compound, symmetry, case, theory, remark, result, observed
Ti3Rh5 intermetallic, "Pbam, #55", -, LDA, -, density of states within about 0.4 eV of the Fermi energy 0.523 states/eV per atom, -
B2 PdAl, Pm-3m, at 5 GPa, LDA, -, density of states within about 0.2 eV of the Fermi energy 0.311 states/eV per atom; average Fermi velocity 9.986 10⁵ m/s, -
ferroelectric lithium niobate, "R3c, #161", -, PBEsol, -, lowest optical-branch frequency at the BZ center (negative for an imaginary mode) 148.2 cm⁻¹, -
indium gallium sulfide (InGaS2), -, "atomically thin sheet, lattice parameters set to InGaSe2 values", PBEsol, doubtful, electron affinity (EA) 4.99 eV, -
BeIBr, "Ima2, #46", -2.4% (001) biaxial strain, PBE+D3(BJ), -, cell volume per atom 29.5 Å³ per atom, -
magnesium thallium indium hydride (Mg2TlInH6), "P4/mmm, #123", +3.6% (100) biaxial strain, PBE, -, strain energy per atom 6.410 meV per atom; mean in-plane stress σ∥ (positive = tensile) 2.212 GPa, -
WO3 (tungsten trioxide), "Cmcm, #63", applied [001]–[100] shear of +4.5%, MACE-MPA-0 (machine-learned potential), -, lowest optical-branch frequency at the BZ center (negative for an imaginary mode) -59.60 cm⁻¹, -
TiSiO4 (titanium orthosilicate), "C2, #5", +1% (001) biaxial strain, rigid-ion Morse (force field), -, strain energy per atom 2.427 meV per atom; mean in-plane stress σ∥ (positive = tensile) 1.939 GPa, -
InGa2AlP4, Pm, +1.5% biaxial strain in the (010) plane, CHGNet 0.3.0 (machine-learned potential), -, cell volume per atom 22.1 Å³ per atom, -
rubidium lithium magnesium fluoride (RbLiMgF4), "P4/mmm, #123", at 8 gigapascals, PBE, -, mh* (harmonic average over directions) 2.342 mₑ, -
ReO3-type scandium fluoride, -, -, PW91, doubtful, mh* (harmonic average over directions) 3.489 mₑ, -
W2Mo2Se7Te, P3m1, +1% biaxial strain in the (0001) plane, PBE+D3(BJ), -, cell volume per atom 20.6 Å³ per atom, -
lutetium indium gallium oxide (Lu2InGaO6), "P-3m1, #164", -, MACE-MPA-0 (machine-learned potential), -, elastic modulus C11 217.0 GPa; elastic modulus C12 217.8 GPa; elastic modulus C13 72.30 GPa; elastic modulus C33 195.8 GPa; elastic modulus C44 52.32 GPa, -
Ni3TeO6 (nickel orthotellurate), "R3, #146", -, HSEsol, not the ground state, net magnetic moment μ 0.60 μB/atom, -
beta-InSe, P63/mmc, "+1.6% biaxial strain in the (0001) plane, other dimensions held", LDA, -, lowest optical-branch frequency at the BZ center (negative for an imaginary mode) 15.94 cm⁻¹, -
LiAu3 intermetallic, "Pm-3m, #221", lattice parameters set to NiAu3 values, RPBE, doubtful, density of states within about 0.2 eV of the Fermi energy 0.330 states/eV per atom; average Fermi velocity 7.727 10⁵ m/s, -
Co2Ag3Cu11, P3m1, -, vdW-DF, -, net magnetic moment μ 0.19 μB/atom, -
WNbMoTaN4, "Pmm2, #25", applied [100]–[010] shear of +3%, r2SCAN, -, density of states within about 0.2 eV of the Fermi energy 0.382 states/eV per atom; strain energy per atom 5.112 meV per atom; shear stress σs 5.222 GPa, -
In2BiSbTe6, -, "atomically thin sheet, uniaxial ε = +2% along the shortest lattice translation", SCAN, doubtful: the gap is so narrow that the bands may be crossed or inverted, "calculated direct gap Eg,dir 0.178 eV", -
BiSbO4 (bismuth antimonate), "Cmmm, #65", +0.8% uniaxial deformation along [010], PBE, -, cell volume per atom 14.8 Å³ per atom, "unstrained BiSbO4 (C2/c): volume 12.86 Å³/atom (293 K, diffraction)"
MnCoFe2 intermetallic, "C2/m, #12", -, PBEsol, doubtful, net magnetic moment μ 0.56 μB/atom, -
Zr2TaNb2N5, Imm2, +3% uniaxial strain along [100], r2SCAN, -, length of lattice vector a 3.257 Å; b lattice parameter 4.448 Å; length of lattice vector c 15.68 Å; crystal density 9.051 g/cm³; average nearest-neighbor distance 2.219 Å; shortest N–neighbor distance in the first coordination shell 2.194 Å, -
PbTiCSn, "P3m1, #156", -, PBE, doubtful, average Fermi velocity 2.650 10⁵ m/s, -
BaTaO3, Pm-3m, -, PET-MAD-S 1.6 (machine-learned potential), -, Voigt–Reuss–Hill shear modulus 99.82 GPa; Young's modulus (Voigt–Reuss–Hill average) 252.0 GPa; elastic modulus C11 368.9 GPa; elastic modulus C12 80.50 GPa; elastic modulus C44 77.74 GPa; νH 0.262, -
hexagonal diamond Sn, P63/mmc, -3% biaxial strain in the (11-20) plane, r2SCAN, -, calculated bandgap energy 0.00 eV, "unstrained Sn (α, Fd-3m): band gap 0.0 eV (0 K)"
Mg6SSe4Te, P3m1, -, PET-OMat-S (machine-learned potential), -, Voigt–Reuss–Hill shear modulus 15.23 GPa; Young's modulus (Voigt–Reuss–Hill average) 40.88 GPa; elastic modulus C11 67.70 GPa; elastic modulus C12 32.49 GPa; elastic modulus C13 28.46 GPa; elastic modulus C33 74.52 GPa, -
lead zinc iodide (PbZnI4), "P3m1, #156", "+2.4% equibiaxial strain in (0001), other strain components zero", HSE06@PBE, -, calculated bandgap energy 2.12 eV, -
B4SbAs2P, "P-42m, #111", -, PET-OMat-S (machine-learned potential), -, elastic modulus C44 124.4 GPa, -
LiOH, P4/nmm, -0.8% uniaxial strain along [110], r2SCAN+D3(BJ), -, ε(0) 6.5, -
Pb2SbBr, "P3m1, #156", lattice parameters set to Pb2SbI values, PBE, -, average nearest-neighbor distance 3.133 Å; ⟨d⟩ from the Br site to its 4 NNs 3.342 Å, -
cuprite (cuprous oxide), -, "+1.5% equibiaxial strain in (001), other strain components zero", PBEsol, without LO-TO splitting, top zone-centre optical mode 623 cm⁻¹, unstrained Cu2O (Pn-3m): highest zone-centre phonon 79 meV (Γ4- (Γ15-) mode)
TaC (tantalum carbide), "P-62m, #189", -, LDA, -, length of lattice vector a 5.214 Å; length of lattice vector c 2.974 Å; crystal density 13.72 g/cm³; average nearest-neighbor distance 2.141 Å; minimum distance from Ta to any other atom 2.126 Å, "TaC (NaCl type, Fm-3m): density 14.5 g/cm³ (X-ray density)"